{"compound": "tetragonal BaNi2As2", "method": "DFT (PBE)", "cell parameter a [Å]": 4.152, "c lattice constant [Å]": 11.87, "density ρ [g/cm³]": 6.567, "⟨d_NN⟩ [Å]": 2.586, "experiment": "a = 4.142 Å"}
{"compound": "Ga3AlN4", "space_group": "R-3m", "method": "DFT (PBE)", "cell parameter a [Å]": 2.985, "c lattice constant [Å]": 29.27, "density ρ [g/cm³]": 6.445, "⟨d_NN⟩ [Å]": 2.102, "shortest bond length from Al to its first coordination sphere [Å]": 2.070, "distance from Al to its farthest first-shell neighbor [Å]": 2.070}
{"compound": "HfSSe", "space_group": "P21/m", "method": "PBE+D3(BJ)", "cell parameter a [Å]": 5.972, "lattice constant b [Å]": 3.660, "c lattice constant [Å]": 6.324, "density ρ [g/cm³]": 6.958, "⟨d_NN⟩ [Å]": 2.573, "lattice parameter β (conventional cell) [°]": 90.72}
{"compound": "PtPdNi2Ge4", "space_group": "Pm", "system": "-1.2% equibiaxial strain in (001)", "method": "DFT (PBEsol)", "cell parameter a [Å]": 5.474, "lattice constant b [Å]": 3.480, "c lattice constant [Å]": 6.044, "density ρ [g/cm³]": 10.23, "⟨d_NN⟩ [Å]": 2.386, "shortest bond length from Ge to its first coordination sphere [Å]": 2.361}
{"compound": "Pb2SnTiO6", "space_group": "P4/mmm", "method": "DFT (PBE)", "cell parameter a [Å]": 4.060, "c lattice constant [Å]": 8.061, "density ρ [g/cm³]": 8.459, "⟨d_NN⟩ [Å]": 2.156}
{"compound": "PbZnSTe", "space_group": "P4/mmm", "system": "under 1.5 GPa pressure", "method": "r2SCAN meta-GGA", "cell parameter a [Å]": 4.031, "c lattice constant [Å]": 6.158, "density ρ [g/cm³]": 7.172, "⟨d_NN⟩ [Å]": 2.851, "shortest bond length from Te to its first coordination sphere [Å]": 2.851, "distance from Te to its farthest first-shell neighbor [Å]": 3.079}
{"compound": "MnPt3O8", "space_group": "C2/m", "system": "+0.75% equibiaxial strain in (001)", "method": "DFT (PBE)", "cell parameter a [Å]": 9.016, "lattice constant b [Å]": 6.274, "c lattice constant [Å]": 4.560, "density ρ [g/cm³]": 9.889, "⟨d_NN⟩ [Å]": 1.966, "shortest bond length from Pt to its first coordination sphere [Å]": 2.008}
{"compound": "Li2GeWO6", "space_group": "R-3", "method": "DFT (PBE)", "cell parameter a [Å]": 5.069, "c lattice constant [Å]": 13.23, "density ρ [g/cm³]": 6.199, "⟨d_NN⟩ [Å]": 1.927, "shortest bond length from O to its first coordination sphere [Å]": 1.912, "distance from O to its farthest first-shell neighbor [Å]": 1.977}
{"compound": "AlNbO4", "space_group": "P-4m2", "system": "at 5 GPa", "method": "DFT (PBE)", "cell parameter a [Å]": 3.382, "c lattice constant [Å]": 5.139, "density ρ [g/cm³]": 5.194, "⟨d_NN⟩ [Å]": 1.902, "shortest bond length from O to its first coordination sphere [Å]": 1.901, "distance from O to its farthest first-shell neighbor [Å]": 1.903}
{"compound": "Ti3Pt3Ni2", "space_group": "Ibam", "method": "DFT (PBE)", "cell parameter a [Å]": 5.391, "lattice constant b [Å]": 10.78, "c lattice constant [Å]": 8.000}
{"compound": "TiTaNb2Ru4", "space_group": "Amm2", "system": "under 4 GPa pressure", "method": "r2SCAN meta-GGA", "cell parameter a [Å]": 4.313, "lattice constant b [Å]": 6.555, "c lattice constant [Å]": 8.616, "density ρ [g/cm³]": 11.16, "⟨d_NN⟩ [Å]": 2.661, "shortest bond length from Ta to its first coordination sphere [Å]": 2.662}
{"compound": "Mg2ZnCdO4", "space_group": "P-4m2", "method": "DFT (PBEsol)", "cell parameter a [Å]": 3.320, "c lattice constant [Å]": 9.328, "density ρ [g/cm³]": 4.691, "⟨d_NN⟩ [Å]": 2.004, "shortest bond length from O to its first coordination sphere [Å]": 1.976, "distance from O to its farthest first-shell neighbor [Å]": 2.189}